GGA-PBEsol gives Pb3Sc4O9 (R-3) a bulk modulus of 134 GPa.
r²SCAN+rVV10 predicts that CaPbTeBr2 (P2/m) has an electron effective mass of 0.35 m_0.
r²SCAN predicts that Ca2RhNiZn (Imm2) (at 9 GPa) has a cell volume per atom of 17.6 A^3/atom.
optB88-vdW gives B2NP (Pmc21) (remark: doubtful: it includes the strain energy of another functional's geometry) a heat of formation of -0.45 eV/atom.
HSE06 gives TiCu2 (Cmcm) (remark: doubtful: it includes the strain energy of another functional's geometry) a heat of formation of -0.06 eV/atom.
HSE06 predicts that Cs3KRb2Au3I3 (Cm) has a calculated minimum vertical band gap of 3.637 eV.
GGA-PBEsol predicts that L12 ZrRh3 (Pm-3m) has a cell volume per atom of 14.9 A^3/atom. In the lab, ZrRh3 (Pm-3m) shows a volume of 14.68 Å³/atom (diffraction).
GGA-PBEsol gives ordered K0.5Rb1.5LiBi (Pm) a bulk modulus of 13 GPa.
MS0 predicts that SrMn2As2 (P-3m1) (on the lattice of SrMn2P2) has a highest spin moment of any atom of 3.071 μB. In experiments on unstrained SrMn2As2 (trigonal CaAl2Si2-type, P-3m1), the ordered moment is 3.6 μB (for Mn, neutron diffraction).
HISS predicts that VRu2Si (Fm-3m) (at 7.5 GPa) (remark: not the ground state) has a lowest optical phonon frequency at Γ (imaginary shown as negative) of 276.7 cm-1.
vdW-DF3-opt1 predicts that MoAl (Pmma) has a cell volume per atom of 15.2 A^3/atom.
HSE06 predicts that CaAg2GeS4 (I222) has a cell volume per atom of 22.4 A^3/atom.